Task: estimate the vdW-DF2 result for cubic perovskite SnCsCl<sub>3</sub>.
Answer: average volume per atom 37.1 A^3/atom
In the lab, SnCsCl3 (Pm-3m) shows a volume of 33.35 Å³/atom (diffraction).

Q: What does rVV10 give for akimotoite (MgSiO<sub>3</sub>) (R-3)?
A: The G<sub>iso</sub> is 117 GPa, the Young's modulus (isotropic average) is 290 GPa, the isotropic Poisson ratio ν is 0.245, the elastic tensor component C<sub>11</sub> is 413 GPa, the elastic tensor component C<sub>12</sub> is 137 GPa and the elastic tensor component C<sub>13</sub> is 72.2 GPa.
Experimentally, it has a shear modulus of 132 GPa (ilmenite structure, 298 K, isotropic average), a Poisson's ratio of 0.24 (akimotoite), a C11 of 472 GPa (ilmenite structure, 298 K), a C12 of 168 GPa (ilmenite, single crystal) and a C13 of 70 GPa (ilmenite, single crystal). Experimentally, MgSiO3 (phase not stated) has a Young's modulus of 90 GPa (ceramic).